Calculated properties

According to r2SCAN+rVV10, As3Se4 (C2/m) has an atomic volume of 23.1 Å3/atom.

At the r2SCAN+rVV10 level, CuGaSnS$_4$ (I$\bar{4}$, tetragonal) shows an atomic volume of 21.5 Å3/atom.

According to r2SCAN, Pt3Cu (Cmmm) has an atomic volume of 14.5 Å3/atom.

According to r2SCAN, TaO(PO$_4$) (Pnma, orthorhombic) has an atomic volume of 14.6 Å3/atom. In the lab, TaO(PO4) (P21/c) shows a volume of 14.08 Å³/atom (diffraction).

According to r2SCAN, Ba(IO3)2 (C2/c) has an atomic volume of 18.7 Å3/atom.

At the r2SCANh level, ilmenite-type MgGeO$_3$ shows an atomic volume of 9.6 Å3/atom. When it is measured, the volume is 9.67 Å³/atom (diffraction).

At the r2SCAN level, Bi$_2$MoO$_6$ (Cmce, orthorhombic) shows an atomic volume of 13.4 Å3/atom. When Bi2MoO6 (Pca21) is measured, the volume is 13.62 Å³/atom (diffraction).

At the rev-vdW-DF2 level, KCuSe$_2$ (P$\bar{4}$2$_1$m, tetragonal) (no spin) shows an atomic volume of 28.4 Å3/atom.

According to r2SCAN+U, åkermanite-type Ba$_2$CoGe$_2$O$_7$ has an atomic volume of 16.4 Å3/atom. As measured, it has a volume of 16.32 Å³/atom (300 K, diffraction).

According to r2SCAN, MgGeTeO$_6$ (P4$_2$nm, tetragonal) has an atomic volume of 10.3 Å3/atom.

According to r2SCAN, Ra3RuO7 (P4/mbm) has an atomic volume of 16.7 Å3/atom.

According to r2SCAN+rVV10, PbSnO$_4$ (P2$_1$2$_1$2, orthorhombic) has an atomic volume of 12.7 Å3/atom.

According to r2SCAN, NdMg$_4$Ga$_2$ (Cmmm, orthorhombic) has an atomic volume of 22.2 Å3/atom.

According to r2SCAN+rVV10, LaPdSb (P63/mmc) has an atomic volume of 25.2 Å3/atom.

At the r2SCANh level, BaV$_4$O$_9$ (P2/c, monoclinic) shows an atomic volume of 11.9 Å3/atom. In experiments on BaV4O9 (P2/c), the volume is 11.67 Å³/atom (150 K, diffraction).

At the r2SCAN level, Hf$_2$Al$_4$C$_5$ (R$\bar{3}$m, rhombohedral) shows an atomic volume of 11.8 Å3/atom.

According to PBEsol, BaLaSn (I4/mmm, tetragonal) has an atomic volume of 38.1 Å3/atom.

At the r2SCAN+rVV10 level, Sb$_4$TeS$_2$ (R$\bar{3}$m, rhombohedral) shows an atomic volume of 28.1 Å3/atom.

At the rev-vdW-DF2 level, YC (C2/m, monoclinic) shows an atomic volume of 17.8 Å3/atom.

According to PBEsol, Heusler ScPd$_2$In (Fm$\bar{3}$m, cubic) has an atomic volume of 17.0 Å3/atom.

According to r2SCAN, ScPd (Fm$\bar{3}$m, cubic) has an atomic volume of 19.8 Å3/atom. In the lab, ScPd (Pm-3m) shows a volume of 17.69 Å³/atom (diffraction).

According to r2SCAN, NiHf$_2$N$_2$ (I4/mmm, tetragonal) has an atomic volume of 11.7 Å3/atom.

At the PBEsol level, Cu$_2$Ni$_3$Se$_8$ (C2/m, monoclinic) shows an atomic volume of 17.8 Å3/atom.

At the r2SCAN level, CdIn$_4$Sb$_4$Se (R3m, rhombohedral) shows an atomic volume of 34.1 Å3/atom.